compound; space group; theory; average volume per atom [Å3/atom]; observed
orthorhombic PtAs2 (platinum diarsenide); Pnnm; r2SCAN; 18.7; PtAs2 (Pa-3): volume = 17.70 Å³/atom (diffraction)
rhombohedral BaCa2Al9; R-3m; r2SCAN; 21.4; -
rhombohedral Ca2LaNi2Pt7; R-3m; r2SCAN; 17.8; -
tetragonal LaMg2PtSn; I4mm; r2SCAN; 23.9; -
hexagonal AgCm3SnS7; P6_3; r2SCAN; 22.5; -
orthorhombic La6Mg5Al; Cmmm; r2SCAN; 30.8; -
tetragonal SrUO2N; I4/mcm; r2SCAN; 15.5; -
Sr4MnN4; P-1; r2SCAN; 19.1; -
monoclinic AlSeCl; C2/m; r²SCAN+rVV10; 26.0; -
La4Cu3Sb8; I-42m; r²SCAN+rVV10; 26.1; -
Fr2NaAsBr6; Fm-3m; r²SCAN+rVV10; 33.8; -
tetragonal LaPdPtGe2; P4/nmm; r2SCAN; 19.5; -